DFT results

| compound | space group | case | expt. | functional | remark | result |
|---|---|---|---|---|---|---|
| Hf6O | P-31c | neutral H interstitial, 42-atom cell | - | PBEsol | - | near-Fermi-level density of states (DOS, window half-width ≈ 0.4 eV) 0.608 states/eV per atom |
| As4P3I3 | Cm | sheet, 4 layers | - | LDA | - | near-Fermi-level density of states (DOS, window half-width ≈ 0.2 eV) 0.344 states/eV per atom |
| GaAlNAs | No. 160 | - | - | PBE | - | unit-cell parameter a 3.626 Å; cell parameter along the c axis 18.07 Å |
| Zn3SSe2 | No. 186 | iodine substituting for selenium (site 1 of 2), 25% I | - | HSEsol | doubtful | net μ_spin per cell 0.250 μ_B; largest single-site spin moment (m_max) 0.056 μ_B |
| YTaMo3W | R3m | - | - | PBEsol | - | mean atomic volume 17.9 Å3/atom |
| Zr3S2Se4 | R3 | Br substituting for S (site 2 of 2), 1 in 8 | - | PET-MAD-S 1.6+D3(BJ) (machine-learned potential) | - | substitution energy -0.37 eV |
| ReAg2Cl6 | No. 148 | 2D sheet, 2 layers | - | rev-vdW-DF2 | - | conduction band minimum below the vacuum level 5.69 eV |
| BaSrZrSnO6 | No. 216 | - | - | PBEsol | - | largest normal-mode wavenumber at the simulation cell's Brillouin-zone center 794.4 cm^-1 |
| LiCoPO4 | I-4 | - | LiCoPO4 (olivine, orthorhombic, Pnma): saturation moment per atom 0.5143 μB (along b, pulsed-field magnetization) | WC | - | net magnetic moment μ 0.43 μB per atom |
| RhCuAl4 | No. 97 | - | - | PBEsol | - | near-Fermi-level density of states (DOS, window half-width ≈ 0.4 eV) 0.423 states/eV per atom |
| Pt3TeS3Se2 | Cm | neutral Se-on-S antisite (site 1 of 3), 27-atom cell | - | PBE | doubtful | near-Fermi-level density of states (DOS, window half-width ≈ 0.4 eV) 0.233 states/eV per atom |
| (110)-oriented Li3Ag surface | No. 225 | 11.3 Å film | - | PBE+D4 | doubtful | near-Fermi-level density of states (DOS, window half-width ≈ 0.2 eV) 0.431 states/eV per atom |
| Sn2GeSSe5 | Cm | sheet, 3 layers | - | LDA | doubtful | conduction band minimum below the vacuum level 5.84 eV |
| ordered W0.25Mo0.75 | No. 65 | - | - | PET-MAD-S 1.6 (machine-learned potential) | - | mean atomic volume 15.9 Å3/atom |
| (001)-oriented TaNb2C3 surface | No. 139 | 20.0 Å film | - | r2SCAN | doubtful: it includes the strain energy of another functional's geometry | E_surf 1.53 J m⁻² |
| HfGeO4 | Cmmm | (100) surface, 9.7 Å film | - | vdW-DF2 | doubtful: it includes the strain energy of another functional's geometry | E_surf 0.93 J m⁻² |
| ordered GaTe0.5Se0.5 | No. 8 | 2D sheet, 2 layers | - | r2SCAN+D3(BJ) | - | average nearest-neighbor distance 2.484 Å; geometric thickness (center to center of the outermost atoms) 12.47 Å; average interlayer spacing 7.385 Å |
| Ta3NbW2C6 | No. 189 | - | - | PET-OMat-S (machine-learned potential) | - | bulk modulus 306 GPa |
| rhombohedral potassium niobium oxide | No. 160 | strontium substituting for potassium, 1 in 7 | - | r2SCAN | doubtful: it includes the strain energy of another functional's geometry | substitution energy -2.42 eV |
| In3PAsSb | P3m1 | (11-20) surface, 6.6 Å film | - | PBE+D3 | - | computed Eg (direct) 0.703 eV |
| (11-20)-oriented Si3C surface | No. 156 | 3.4 Å film | - | PBE+D3(BJ) | - | computed Eg (direct) 0.164 eV |
| BiSbTe4 | No. 12 | - | - | PBEsol | - | unit-cell parameter a 6.951 Å; length of lattice vector b 4.578 Å; cell parameter along the c axis 11.85 Å; ρ 7.408 g/cm^3; average nearest-neighbor distance 3.080 Å; β angle of the conventional unit cell 90.56 degrees |
| Cd2ZnS3 | C2 | - | - | PBEsol | - | average distance from S to its 4 nearest neighbors 2.456 Å |
| alpha-tantalum hemicarbide | - | - | a = 3.097, c = 4.94 Å, density 15.1 g/cm³ (298 K) | PBEsol | - | unit-cell parameter a 3.097 Å; cell parameter along the c axis 4.924 Å; ρ 15.19 g/cm^3; average nearest-neighbor distance 2.180 Å; separation of the closest pair of atoms 2.180 Å |
| Y4InN5 | Immm | (010) surface, 9.7 Å film | - | PBEsol | - | computed Eg (direct) 0.806 eV |
| (010)-oriented CaZrGa2Pb2 surface | No. 38 | 6.5 Å film | - | PBE | - | average nearest-neighbor distance 2.928 Å; separation of the film's two opposite outermost atomic planes 5.327 Å; separation of the closest pair of atoms 2.639 Å |
| ordered Ta0.2Nb0.8N | No. 38 | - | - | WC | - | near-Fermi-level density of states (DOS, window half-width ≈ 0.4 eV) 0.117 states/eV per atom |
| BiSbSTe2 | No. 160 | 2D sheet, 2 layers | - | r2SCAN+rVV10 | - | energy of cleavage 0.30 J m⁻² |
| InAlAs2 | P3m1 | - | - | LDA | - | computed band gap 0.54 eV |
| Sn6Ge3Si5 | No. 1 | neutral silicon vacancy defect (next to 1 Ge and 3 Si), 28-atom cell, from the pure elements | - | MACE-MPA-0 (machine-learned potential) | - | energy of formation 1.25 eV |
| TiNbSi4 | No. 22 | - | - | PET-MAD-S 1.6 (machine-learned potential) | - | minimum optical phonon frequency ω_min at the Γ point (imaginary modes negative) 199.4 cm^-1 |
| CdPbO2 | No. 99 | 2D sheet, 2 layers | - | LDA | doubtful | E_vac − E_VBM 3.87 eV |